DFT results

DFT (PBEsol) gives δ′-NbN (P63/mmc) (+0.5% biaxial strain in the (0001) plane) a density of states within about 0.2 eV of the Fermi level of 0.209 states/eV per atom, a mean Fermi velocity of 4.761 10⁵ m/s, an energy relative to the unstrained cell of 1.207 meV/atom and a mean in-plane stress, positive in tension of 3.691 GPa. DFT-LDA predicts that orthorhombic Ta2VCN2 (#38) has a volume of 10.7 Å³ per atom. DFT (PBE) predicts that AgPt3 (Pm-3m) (on the lattice of AgAl3) (remark: doubtful) has a mean Fermi velocity of 3.503 10⁵ m/s. DFT (PBE) gives tetragonal NbO2 (niobium(IV) oxide) (#88) a lattice constant a of 9.714 Å, a lattice constant c of 6.041 Å, a density of 5.821 g/cm³ and a mean distance to the nearest neighbour of 1.958 Å. Measurements on NbO2 (tetragonal, I41/a) find a density of 5.9 g/cm³ (theoretical density). DFT (PBE) gives orthorhombic ordered Ga0.5Al0.5Sb (#46) an energy relative to the P-4m2 order of -0.386 meV/atom. DFT (PBE) predicts that Co3Ni2Si10 (C2/m) (+2% uniaxial strain along [010]) has a volume of 13.1 Å³ per atom. DFT-LDA predicts that trigonal LaLuO3 (lanthanum lutetium oxide) (#156) has a bulk modulus of 150 GPa. PET-OMat-S (machine-learned potential) predicts that rhombohedral ordered Cs2Hf0.5Zr0.5I6 (#166) (-1% biaxial strain in the (10-10) plane) has an energy relative to the unstrained cell of 0.466 meV/atom and a mean in-plane stress, positive in tension of -0.159 GPa. MACE-MPA-0 (machine-learned potential) gives orthorhombic Cu2AlSb (#31) a lowest optical phonon at the zone centre (negative if imaginary) of 52.38 cm⁻¹. HSE06 hybrid DFT predicts that orthorhombic AgAlSeS (#24) has a computed band gap of 2.70 eV. MACE-MPA-0 (machine-learned potential) predicts that monoclinic ordered Sn0.25Ge0.375Si0.375 (#8) (+2% uniaxial strain along [100]) has a volume of 25.0 Å³ per atom. DFT (PBEsol) gives orthorhombic ordered SrHf0.5Ti0.5O3 (#38) (-4.5% uniaxial strain along [010]) a longest distance from Sr to its first shell of neighbours of 3.148 Å and a mean transverse strain of 1.261 %. r2SCAN meta-GGA predicts that hexagonal MnFeSb (#189) (on the lattice of MnFeAs) has a computed band gap of 0.00 eV. optB88-vdW gives cubic BaTaO3 (#221) a density of states within about 0.2 eV of the Fermi level of 0.241 states/eV per atom, a shear modulus (Hill average) of 101.3 GPa, a Young's modulus (Hill average) of 256.6 GPa, an elastic constant C11 of 356.1 GPa, an elastic constant C12 of 97.12 GPa and an elastic constant C44 of 85.87 GPa. r2SCAN meta-GGA predicts that Li4TiFe3O8 (C2/m) has a largest spin moment on one atom of 4.020 μB. PBE+D3 predicts that cubic LaIn3 (#221) has a density of states within about 0.2 eV of the Fermi level of 0.510 states/eV per atom, a shear modulus (Hill average) of 30.33 GPa, a Young's modulus (Hill average) of 76.50 GPa, an elastic constant C11 of 91.86 GPa, an elastic constant C12 of 34.16 GPa and an elastic constant C44 of 31.36 GPa. DFT (PBE) predicts that monoclinic MoReS2Se2 (#6) has a density of states within about 0.4 eV of the Fermi level of 0.182 states/eV per atom. rev-vdW-DF2 predicts that rhombohedral Sn2Sb2Te5 (#160) (-1% biaxial strain in the (0001) plane) has a volume of 33.0 Å³ per atom. r2SCAN meta-GGA predicts that monoclinic Sn2Ge3Si7 (#8) (+3% uniaxial strain along [001]) has a density of states within about 0.4 eV of the Fermi level of 0.169 states/eV per atom, an energy relative to the unstrained cell of 9.406 meV/atom and a uniaxial stress, positive in tension of 4.373 GPa. MACE-MPA-0 (machine-learned potential) gives rhombohedral AuAl (#166) an energy of formation of -0.29 eV per atom. In the lab, AuAl (phase not stated) shows a formation enthalpy of -18.5 kcal/mol (298 K). r2SCAN meta-GGA predicts that tetragonal Pb3ZrNb2O9 (#99) (+0.8% uniaxial strain along [001]) has a volume of 13.9 Å³ per atom. PW91 gives a two-dimensional crystal of ordered W0.5Mo0.5O3 (+1.6% biaxial strain in its plane) (remark: doubtful) an electron affinity of 8.74 eV. LDA (VWN) predicts that orthorhombic ordered Sc0.5In0.25Ga0.25N (#47) (remark: doubtful: it includes the strain energy of another functional's geometry) has an energy relative to the Pmm2 order of 12.90 meV/atom. MACE-MPA-0 (machine-learned potential) predicts that monoclinic KInP2S7 (#5) has a volume of 26.5 Å³ per atom. In the lab, it shows a volume of 24.74 Å³/atom (diffraction).